Calculated properties

Compound, Space group, Case, Method, Remark, Result, experiment
PdPb2, I4/mcm, uniaxial strain ε = +1.5% along [001], r²SCAN, -, lattice constant a 6.906 Å; lattice constant c 5.995 Å; density 12.10 g/cm³; mean distance to the nearest neighbour 2.986 Å; shortest distance from Pb to its first shell of neighbours 2.986 Å; longest distance from Pb to its first shell of neighbours 3.757 Å, "unstrained PdPb2 (C16, I4/mcm): a = 6.865, c = 5.844 Å"
LuFe2Pb2, I4/mmm, -, SevenNet-0 (machine-learned potential), doubtful: it relaxed to a cell whose proportions differ from the given one's by over 8%, formation energy 0.10 eV/atom, -
HfVS4, -, "2D form, +0.8% in-plane uniaxial strain perpendicular to the shortest lattice vector", GGA-PBE, -, transverse strain in the plane -0.133 %, -
spinel LiTi2O4, Fd-3m, "biaxial ε∥ = +3%, (001) plane", PET-MAD-S 1.6 (machine-learned potential), -, "energy relative to the unstrained cell 12.18 meV/atom; mean in-plane stress, positive in tension 6.018 GPa", -
MgW2, Fd-3m, -, PW91, -, Poisson's ratio (Hill average) 0.327; longitudinal speed of sound in a polycrystal 4.697 km/s; transverse speed of sound in a polycrystal 2.380 km/s; elastic Debye temperature 301.0 K, -
InNaO, P4/mmm, "biaxial ε∥ = +1.5%, (110) plane", GGA-PBEsol, -, strain normal to the (110) plane -0.879 %, -
HfSSe, C2/m, -, PBE+D3(BJ), without LO-TO splitting, highest zone-center phonon frequency 309 cm-1, -
Sr2TiMoO6, I4/m, -, DFT-LDA, -, formation energy -3.18 eV/atom, -
BaHfH6, R-3m, at a pressure of 3 GPa, optB88-vdW, -, density of states within about 0.2 eV of the Fermi level 0.080 states/eV per atom, -
Co3Cu3Sn2, Pmm2, uniaxial strain ε = +1.2% along [100], GGA-PBEsol, -, "density of states within about 0.2 eV of the Fermi level 0.944 states/eV per atom; spin polarisation near the Fermi level -46.43 %; largest spin moment on one atom 1.034 μB; energy relative to the unstrained cell 1.098 meV/atom; uniaxial stress, positive in tension 2.144 GPa", -
TiSSe, P3m1, -, optB88-vdW, -, density of states within about 0.2 eV of the Fermi level 0.200 states/eV per atom; mean Fermi velocity 3.319 10⁵ m/s, -
V4CN3, Cmmm, lattice fixed to that of Nb4CN3, GGA-PBEsol, -, calculated band gap 0.00 eV, -
rock-salt lithium fluoride, -, -, PET-MAD-S 1.6 (machine-learned potential), -, longitudinal speed of sound in a polycrystal 7.226 km/s; transverse speed of sound in a polycrystal 4.411 km/s; elastic Debye temperature 724.2 K, "longitudinal speed of sound = 7.323 km/s (isotropic speed), transverse speed of sound = 4.31 km/s, Debye temperature = 740 K (value at 0 K)"
CrCl3 (chromium trichloride), -, "2D form, both in-plane lattice constants changed by +1.5%", MS2, -, electron affinity 4.27 eV, -
GaSb, Pm-3m, -, HSE06+D3(BJ), -, calculated band gap 0.00 eV, GaSb (F-43m): band gap = 0.67 eV
InGaO3, R-3c, -, HSE06@PBE, -, calculated band gap 2.65 eV, "InGaO3 (β-Ga2O3 type, C2/m): band gap = 3.3 eV (approximate)"